Computed values

manganic oxide [Cc]
functional: r2SCAN+U+rVV10
highest magnetic moment on any atom: 3.45 μ_B
volume magnetization μ$_{0M}$: 1.82 T
energy by which FM order is favored over the best competing order: 7 meV per magnetic atom
lab value: Mn2O3 (Pbca): ordered moment = 4.2 μB (for Mn, 2 K, neutron powder diffraction)